Computed values

Pb2SiO4 (Pnma), at 2.5 GPa by DFT-PBEsol => mean atomic volume 14.2 Å^3/atom; vs experiment: Pb2SiO4 (C2) at ambient pressure: volume 16.01 Å³/atom (diffraction)
rhombohedral Ga2Y2Sc3N7 (R3m), +2.4% isotropic strain within the (0001) plane by DFT-PBEsol => average electron effective mass 0.36 m_e